Simulation summary

rev-vdW-DF2 gives ZrTaS4 (P2/m) a net magnetic moment μ of 0.00 Bohr magnetons per atom. HSE06+D3 gives GaAl2N3 (#8) a calculated band gap of 4.91 eV. Experimentally, GaAl2N3 (alloy, P63mc) has a band gap of 4.87 eV (film, optical transmittance and reflectance). r2SCAN+rVV10 gives Ge3Se4 (#19) a volume of 25.9 Å3/atom. r²SCAN predicts that V3SeCl7 (#156) has a bulk modulus K of 15 GPa. r²SCAN gives La4Mg3In (R-3m) an E_f of -0.26 eV per atom. r²SCAN gives ScHf3N2 (P-3m1) an E_f of -1.34 eV per atom. r2SCAN+rVV10 gives ordered In0.25Ga0.75N (#8) a G of 91 GPa and an E of 234 GPa. r²SCAN predicts that Y8P3S4 (C2/m) has a volume of 23.0 Å3/atom.